Computed values

According to r2SCAN, FeNiPt2 (111) (#123) has a work function Φ of 5.15 eV.

According to r2SCAN, Mg2GeSeBrCl3 (#156) has a formation energy per atom of -1.57 eV atom⁻¹.

At the r²SCAN+rVV10 level, ScZrAsP (#129) shows a bulk modulus of 117 GPa.

At the r2SCAN level, Cs2K (101) (#136) shows a work function Φ of 1.98 eV.

Experimentally, TiO2 (P42/mnm) has a volume of 10.40 Å³/atom (diffraction). According to r²SCAN+U, titanium(IV) oxide (#12) has a V/N of 11.8 Å³/atom.

According to r2SCAN, Sr4NiWO8 (#65) has a density ρ of 6.19 g/cm3 and an energy of cohesion of 5.76 eV atom⁻¹.

According to HSE06, La2(O2)3 (R-3c) has a theoretical band gap of 5.67 eV.

At the r²SCAN+rVV10 level, As2S9 (R-3c) shows a theoretical smallest valence-to-conduction band separation at the same k-point of 2.08 eV.

At the r²SCAN+D4 level, SiTeS (#14) shows a V/N of 29.6 Å³/atom.

At the r2SCAN level, ThB2C2 (111) (#127) shows a work function Φ of 2.85 eV.

According to r²SCAN+rVV10, ZnSi7AsP (R3m) has a theoretical band gap of 0.00 eV.

At the r2SCAN level, the (102) surface of alpha-cristobalite GeO2 (P41212) shows a surface energy of 1.06 J/m2.